Simulation summary

| Crystal | Symmetry | Case | Method | Remark | Calculated band gap Eg [eV] | measured |
|---|---|---|---|---|---|---|
| Mo2S3Te | P3m1 | - | B3LYP | - | 1.1 | - |
| ordered Ga0.25In0.75As | #160 | - | HSEsol | - | 0.0 | Ga0.25In0.75As (alloy, F-43m): band gap 0.57 eV (12 K, band-to-band photoluminescence peak) |
| ordered Hf1.5Zr0.5N | #38 | - | AM05 | - | 0.0 | - |
| Ge2BiSb3Te8 | #6 | +2% biaxial strain in the (001) plane | PBE0@PBE | doubtful: the step to a band edge, which was taken from another method's bands, may not hold here | 0.9 | - |
| ordered Mg0.25Hg0.25Zn0.5S | #156 | P3m1 order with 20% unlike pairs | HSE06@PBE | - | 2.0 | - |
| Zn3SeTe2 | I-4m2 | - | mBJ | - | 2.3 | - |
| Ruddlesden-Popper Sr2ZrO4 | #139 | at 12 GPa | DFT (PBE) | - | 3.3 | - |
| ordered NiGe0.375Si0.625 | #6 | -0.75% biaxial strain in the (001) plane | DFT-LDA | - | 0.0 | - |
| CaCN2 (calcium cyanamide) | #166 | -0.5% biaxial strain in the (0001) plane | r2SCAN meta-GGA | - | 4.0 | - |
| SiGe7 | Amm2 | - | GFN1-xTB (tight binding) | doubtful: so small a gap may close between the k-points | 0.1 | - |
| KNiF3 (potassium nickel trifluoride) | #140 | - | HSE06 hybrid DFT | not the ground state | 5.2 | KNiF3 (cubic perovskite, Pm-3m): band gap 6.2 eV (approximate value) |
| V2O5 (vanadium pentoxide) | #12 | on the lattice of Ta2O5 | PBE0 | - | 2.7 | unstrained V2O5 (Pmmn): band gap 2.2 eV (indirect) |
| Bi2Os2O7 pyrochlore | - | - | r2SCAN meta-GGA | - | 0.0 | - |
| CdSc2SnO6 | P-6m2 | on the lattice of CdIn2SnO6 | r2SCAN meta-GGA | - | 0.0 | - |
| Ga3Al3PAs5 | P3m1 | on the lattice of In3Al3PAs5 | HSE06 hybrid DFT | - | 1.3 | - |
| ordered Mo0.25W0.75 | #225 | - | DFT (PBE) | - | 0.0 | - |